Computed values

Task: estimate the HSE06 result for divanadium pentoxide (C2/m).
Answer: theoretical lowest direct bandgap 3.99 eV
In experiments on V2O5 (Pmmn), the smallest direct gap is 2.3 eV (powder, diffuse reflectance).

Q: What does HSE06 give for rubidium auride (P6<sub>3</sub>/mmc)?
A: The theoretical lowest direct bandgap is 2.77 eV and the theoretical band gap with SOC is 2.40 eV.

Task: estimate the r²SCAN result for Ba<sub>4</sub>CuInBi<sub>4</sub> (Pnma).
Answer: theoretical lowest direct bandgap 0.49 eV

Q: What does r²SCAN give for AuGe<sub>2</sub>BO<sub>6</sub> (C2)?
A: The theoretical lowest direct bandgap is 2.54 eV.

Q: What does r2SCAN+U give for Nb<sub>2</sub>VO<sub>5</sub> (Cc)?
A: The theoretical lowest direct bandgap is 0.53 eV.

Q: What does HSE06 give for vivianite-type Mg<sub>3</sub>(PO<sub>4</sub>)<sub>2</sub>·8H<sub>2</sub>O?
A: The theoretical lowest direct bandgap is 7.08 eV.

Task: estimate the r2SCAN+rVV10 result for CaMnHf2Se6 (C2/m).
Answer: theoretical lowest direct bandgap 0.93 eV

Q: What does r2SCAN+U give for CoHf<sub>2</sub>O<sub>5</sub> (P6<sub>3</sub>/mmc)?
A: The theoretical lowest direct bandgap is 2.70 eV.

Task: estimate the r2SCANh result for Mn<sub>2</sub>BO<sub>4</sub> (Pnma).
Answer: theoretical lowest direct bandgap 2.01 eV, theoretical density 4.48 g/cm^3 and signed distance to the hull of all other phases (positive above) 18 meV per atom

Q: What does r²SCAN give for AlMo2N5 (P-1)?
A: The theoretical lowest direct bandgap is 0.27 eV.

Task: estimate the HSE06 result for BeWN2 (Pnnm).
Answer: theoretical lowest direct bandgap 2.43 eV

Q: What does r²SCAN give for Sc<sub>3</sub>GaN<sub>4</sub> (Pmn2<sub>1</sub>)?
A: The theoretical lowest direct bandgap is 0.66 eV.

Task: estimate the HSE06 result for MgMn2Te3 (Cmc21).
Answer: theoretical lowest direct bandgap 3.34 eV and theoretical band gap with SOC 3.06 eV

Q: What does HSE06 give for defect chalcopyrite cadmium selenogallate (I-4)?
A: The theoretical lowest direct bandgap is 2.44 eV and the theoretical band gap with SOC is 2.29 eV.
As measured, it has a smallest direct gap of 2.5 eV (photoconductivity) and a band gap of 2.43 eV.

Q: What does HSE06 give for beryllium monosulfide (P6<sub>3</sub>mc)?
A: The theoretical lowest direct bandgap is 5.73 eV.

Q: What does HSE06 give for cubic barium difluoride (Fm-3m)?
A: The theoretical lowest direct bandgap is 8.87 eV.
When it is measured, the smallest direct gap is 11.0 eV (fluorite, single crystal, Γ15-Γ1 interband transition, above exciton peak, reflection spectra).